Computed values

| Crystal | Space group | Case | Functional | Result | lab value |
|---|---|---|---|---|---|
| NbRu2Cu | P4/mmm | neutral Ru vacancy, 32-atom cell, from the pure elements | PET-OMat-S (machine-learned potential) | formation energy 1.34 eV | - |
| CoPdNi2 | R3m | (11-20) surface, 6.4 Å film | PET-OMat-S (machine-learned potential) | surface formation energy 1.96 J m⁻² | - |
| Mn₂CoO₆ | P3̄1m | two-dimensional structure, 1 layer | rVV10 | cleavage energy 0.56 J m⁻² | - |
| LaAg3In2 | P63/mmc | (10-10) surface, 4.1 Å film | PBEsol | surface formation energy 0.97 J m⁻² | - |
| TiMo5Al2 | R-3m | - | HISS | density of states within about 0.4 eV of the Fermi energy 0.850 states/eV per atom | - |
| AuIn2 | Fm-3m | (311) surface, 7.9 Å film | r2SCAN | density of states within about 0.2 eV of the Fermi energy 0.439 states/eV per atom | - |
| NbW8 | I4/mmm | - | PET-OMat-S (machine-learned potential) | cell volume per atom 16.4 Å³/atom | - |
| ε-InSe | P-6m2 | sheet, 2 layers | r²SCAN+D3(BJ) | electron affinity (EA) 4.41 eV | InSe (layered, R3m): electron affinity = 4.45 eV (few layers) |